Simulation summary

According to PBEsol, a neutral O monovacancy (V$_{O}$) (site 1 of 3) in PbGe$_3$O$_8$ in Immm (24-atom cell) has a calculated width of the largest electronic gap close to E$_F$ of 1.020 eV and a calculated ε(lowest unoccupied) − ε(highest occupied) of 1.020 eV.
According to r²SCAN, the neutral Cu self-interstitial (Cu$_{i}$) in chalcopyrite CuGaS$_2$ (32-atom cell) has a calculated width of the largest electronic gap close to E$_F$ of 1.051 eV and a calculated ε(lowest unoccupied) − ε(highest occupied) of 0.000 eV. Measurements on undoped CuGaS2 (chalcopyrite, I-42d) find a band gap of 2.38 eV (298 K).
According to r²SCAN, a neutral O monovacancy (V$_{O}$) (site 3 of 6) in Zn$_3$InAlO$_6$ in R3m (33-atom cell) has a calculated width of the largest electronic gap close to E$_F$ of 1.038 eV and a calculated ε(lowest unoccupied) − ε(highest occupied) of 1.038 eV.
According to HSE06, Sn replacing Ga (Sn$_{Ga}$) in calcite-type GaBO$_3$ in R$\bar{3}$c (1 in 8) has a calculated width of the largest electronic gap close to E$_F$ of 3.713 eV, a calculated ε(lowest unoccupied) − ε(highest occupied) of 1.062 eV, a net spin magnetic moment per cell of 1 μB and a highest spin magnetic moment among all atomic sites of 0.216 μB.
According to PBEsol, tetragonal ZrO$_2$ has a calculated width of the largest electronic gap close to E$_F$ of 3.938 eV and a calculated ε(lowest unoccupied) − ε(highest occupied) of 3.938 eV. In experiments on it, the band gap is 5.8 eV (tetragonal).
At the PBE level, ordered WS$_{0.5}$Se$_{1.5}$ in P3m1 shows a calculated width of the largest electronic gap close to E$_F$ of 0.816 eV and a calculated ε(lowest unoccupied) − ε(highest occupied) of 0.816 eV.
According to HSE06, a neutral Si monovacancy (V$_{Si}$) (site 2 of 5) in SnSi$_5$C$_6$ in P3m1 (48-atom cell) (remark: doubtful: the moment doesn't fit the electron count, so bands are partly filled on this k-mesh) has a calculated width of the largest electronic gap close to E$_F$ of 0.329 eV, a calculated ε(lowest unoccupied) − ε(highest occupied) of 0.000 eV, a net spin magnetic moment per cell of 1.01 μB and a highest spin magnetic moment among all atomic sites of 0.357 μB.
According to r²SCAN, neutral Ge on the Hf site (Ge$_{Hf}$) in ordered HfSn$_{0.5}$Ge$_{0.5}$O$_4$ in Cmmm (24-atom cell) has a calculated width of the largest electronic gap close to E$_F$ of 2.446 eV and a calculated ε(lowest unoccupied) − ε(highest occupied) of 2.446 eV.
At the PBE level, a neutral Pt-on-Ge antisite in TiPtGe in R3m (under -0.5% of biaxial strain in the (111) plane, 24-atom cell) shows a calculated width of the largest electronic gap close to E$_F$ of 0.272 eV and a calculated ε(lowest unoccupied) − ε(highest occupied) of 0.000 eV.
According to PBE, F replacing O (F$_{O}$) (site 3 of 5) in In$_2$PO$_5$ in P$\bar{1}$ (1 in 20) has a calculated width of the largest electronic gap close to E$_F$ of 1.553 eV and a calculated ε(lowest unoccupied) − ε(highest occupied) of 0.000 eV.
At the HSE06@PBE level, neutral Si on the Hf site (Si$_{Hf}$) (site 1 of 2) in ordered HfSn$_{0.5}$Si$_{0.5}$O$_4$ in Cmm2 (24-atom cell) shows a calculated width of the largest electronic gap close to E$_F$ of 4.083 eV and a calculated ε(lowest unoccupied) − ε(highest occupied) of 4.083 eV.
At the PBEsol+D3(BJ) level, Ag$_2$CdO$_4$ in I4$_1$/amd shows a calculated width of the largest electronic gap close to E$_F$ of 0.572 eV and a calculated ε(lowest unoccupied) − ε(highest occupied) of 0.572 eV.
At the PBE+D3(BJ) level, neutral Bi on the Te site (Bi$_{Te}$) (next to 3 Bi and 3 Sb) in a sheet of BiSbTe$_3$ (20-atom cell) (remark: doubtful: the moment doesn't fit the electron count, so bands are partly filled on this k-mesh) shows a calculated width of the largest electronic gap close to E$_F$ of 0.515 eV and a calculated ε(lowest unoccupied) − ε(highest occupied) of 0.000 eV.
At the LDA level, BaSr$_2$Ti$_3$O$_9$ in P$\bar{3}$m1 shows a calculated width of the largest electronic gap close to E$_F$ of 1.705 eV and a calculated ε(lowest unoccupied) − ε(highest occupied) of 1.705 eV.
According to PBE, Si substituting for Sb in Ir2SbAsS2 in P21 (1 in 4) has a calculated width of the largest electronic gap close to E$_F$ of 1.181 eV and a calculated ε(lowest unoccupied) − ε(highest occupied) of 0.000 eV.
According to mBJ, In replacing Si (In$_{Si}$) in zinc-blende Si$_{0.5}$Ge$_{0.5}$ (1 in 27) has a calculated width of the largest electronic gap close to E$_F$ of 1.004 eV and a calculated ε(lowest unoccupied) − ε(highest occupied) of 0.000 eV. In experiments on Si0.5Ge0.5 (alloy, amorphous), the optical gap is 1.43 eV (film, hydrogenated a-Si,Ge:H, about 50 at.% Ge, magnetron sputtered, Tauc plot).
At the r²SCAN+rVV10 level, PbSnO$_3$ in Cmcm shows a calculated width of the largest electronic gap close to E$_F$ of 2.448 eV and a calculated ε(lowest unoccupied) − ε(highest occupied) of 2.448 eV. Measurements on PbSnO3 (Fd-3m) find a band gap of 2.8 eV (powder, UV-vis diffuse reflectance).
According to vdW-DF-C09, vanadium replacing Si (site 2 of 2) in ordered Hf$_{0.5}$Zr$_{0.5}$SiO$_4$ in Cm (12.5% V) has a calculated width of the largest electronic gap close to E$_F$ of 1.905 eV and a calculated ε(lowest unoccupied) − ε(highest occupied) of 0.486 eV.
At the WC level, AlPO$_4$ in I$\bar{4}$ shows a calculated width of the largest electronic gap close to E$_F$ of 6.176 eV and a calculated ε(lowest unoccupied) − ε(highest occupied) of 6.176 eV. In the lab, AlPO4 (phase not stated) shows an optical gap of 8.1 eV.
At the r²SCAN level, a neutral O monovacancy (V$_{O}$) (next to 2 Zr) in K$_2$ZrO$_3$ in Pnma (24-atom cell) shows a calculated width of the largest electronic gap close to E$_F$ of 2.715 eV and a calculated ε(lowest unoccupied) − ε(highest occupied) of 1.338 eV.
At the HSE06@PBE level, cristobalite-type BPO$_4$ shows a calculated width of the largest electronic gap close to E$_F$ of 9.573 eV and a calculated ε(lowest unoccupied) − ε(highest occupied) of 9.573 eV.
At the HSE06 level, a neutral O monovacancy (V$_{O}$) (next to 1 Ga) in ordered In$_{0.5}$Ga$_{0.5}$AlO$_3$ in Cm (30-atom cell) shows a calculated width of the largest electronic gap close to E$_F$ of 3.573 eV and a calculated ε(lowest unoccupied) − ε(highest occupied) of 3.573 eV.
At the LDA level, a neutral La monovacancy (V$_{La}$) (site 3 of 3) in La$_3$LuO$_6$ in Cm (30-atom cell) shows a calculated width of the largest electronic gap close to E$_F$ of 3.754 eV and a calculated ε(lowest unoccupied) − ε(highest occupied) of 0.000 eV.
According to PBE0, As replacing Se (As$_{Se}$) (site 1 of 2) in MoSSe in P$\bar{6}$m2 (1 in 12) (remark: doubtful: the k-mesh, or the interpolation on it, may be too coarse) has a calculated width of the largest electronic gap close to E$_F$ of 0.286 eV. Experiment gives MoSSe (P3m1) a band gap of 1.96 eV (film, 1 layer, 13 K, scanning tunnelling spectroscopy).